The (10-14) surface of TlBO3 in R-3c (against: water) was studied in r2SCAN meta-GGA, where its semi-local DFT ionization potential (IP) equals 7.20 eV and its electron affinity at the semilocal level equals 5.92 eV.

Ta3SI6Br in No. 156 was studied in r2SCAN+rVV10, where its formation energy per atom equals -0.70 eV atom⁻¹.

When Fe2O3 (maghemite (γ)) is measured, the saturation magnetisation is 0.54 T (298 K). When Fe2O3 (α, R-3c) is measured, the ordered moment is 4.9 μB (for Fe). Within r2SCAN+U, Fe2O3 (iron(III) oxide) in No. 15 is found to have a maximum magnetic moment on an individual atom of 3.90 Bohr magnetons, a saturation magnetic polarisation J_s of 0.00 T and a min(E_non-FM) − E_FM of -216.4 meV per magnetic atom.

Experiment gives Sr2TiO4 (I4/mmm) a band gap of 3.52 eV (powder, 295 K, diffuse reflectance). Within DD-r2SCANH with spin-orbit coupling, Sr2TiO4 (strontium orthotitanate) in No. 14 is found to have a calculated electronic band gap of 7.31 eV.